DFT results

Crystal & Symmetry & System & Method & Result & experiment \\
\hline
CoCuBeSi (1 1 0) & F-43m & - & r2SCAN & work function 4.97 eV & - \\
CsRbHf4Zr4N10 & P2/m & - & r2SCAN & K_0 170 GPa & - \\
Mg2SnI6 (0001) & P-31m & - & r2SCAN+rVV10 & valence band maximum below the vacuum level 5.88 eV & - \\
Mg22SnTe24 & Amm2 & - & HSE06 & theoretical energy band gap 1.59 eV & - \\
ThNi3 & R-3m & - & r2SCAN+rVV10 & net spin moment 0.00 Bohr magnetons per atom & - \\
LuYAl2O6 & P2_1/m & Cu_i center & r2SCAN, against HSE06's band edges & defect donor level below the conduction band edge 1.80 eV; trap depth of the deepest defect level, relative to the nearest band edge 2.02 eV; acceptor level position above E_v 6.09 eV & - \\
KNa3SiO4 & P-1 & (10-1) surface & r2SCAN & E_surf 0.51 J m-2 & - \\
HfMoC2 & R3m & - & r2SCAN & net spin moment 0.00 Bohr magnetons per atom & - \\
ScCrTa2O8 & Imm2 & - & HSE06 & theoretical minimum direct energy gap 3.92 eV; ρ 7.17 g/cm^3; formation energy ΔE_cp relative to the most competing phases 23 meV/atom & - \\
Li7Ag32InF40 & P-4 & - & r2SCAN & ρ 7.04 g/cm^3; formation energy ΔE_cp relative to the most competing phases 32 meV/atom; cohesive energy 3.30 eV/atom; Fermi-level density of states 0.06 per eV per atom & - \\
HoIrGe & Pnma & - & r2SCAN & ρ 12.96 g/cm^3; formation energy ΔE_cp relative to the most competing phases -38 meV/atom; Fermi-level density of states 0.31 per eV per atom & - \\
ordered In1.25Al0.75Te3 & P1 & carriers: holes & HSE06 with spin-orbit coupling where it matters, at 300 K & density of states effective mass of holes calculated with the HSE06 hybrid functional 0.58 m0 & - \\
NaMg15Zn15GaTe32 & P1 & - & HSEsol & ρ 4.68 g/cm^3 & - \\
Sr2MgGeO5 & Ima2 & - & r2SCAN & enthalpy of formation -2.65 eV/atom & - \\
Ti3Os2Bi2 & I4/mmm & - & r2SCAN & K_0 61 GPa & - \\
ZnBeTe2 (0 1 0) & Pna2_1 & - & r2SCAN+rVV10 & E_surf 0.45 J m-2 & - \\
Hf6Cd4Tl2N3 & C2/m & - & r2SCAN & V/N 17.9 Å3/atom & - \\
NaYAg2 & P4/nmm & - & r2SCAN+rVV10 & shear modulus μ 17 GPa; modulus of elasticity 42 GPa & - \\
SrIrO3 & Cmmm & - & r2SCAN & theoretical energy band gap 0.00 eV & SrIrO3 (Pnma): band gap = 0 eV (a metal, no gap) \\
NiCu2Al3 & R3m & - & r2SCAN & V/N 13.7 Å3/atom & - \\
Nowotny–Juza LiMgAs & - & Ge_As center & the study of a defect (r2SCAN+rVV10, against HSE06's band edges, with one trapped carrier's self-interaction removed) & defect formation energy at mid-gap under the most favorable growth conditions 0.70 eV & - \\
BaSmPt4 & F-43m & - & r2SCAN & enthalpy of formation -0.94 eV/atom & - \\
SiSe2 & Fdd2 & - & r2SCAN+D4 & K_0 22 GPa & - \\
ZrCl4 & P2_1/c & - & r2SCAN+rVV10 & ρ 2.91 g/cm^3; formation energy ΔE_cp relative to the most competing phases 17 meV/atom; cohesive energy 4.39 eV/atom & ZrCl4 (P2/c): density = 2.8 g/cm³ (specific gravity), cohesive energy = 4.28 eV per atom (heats of formation) \\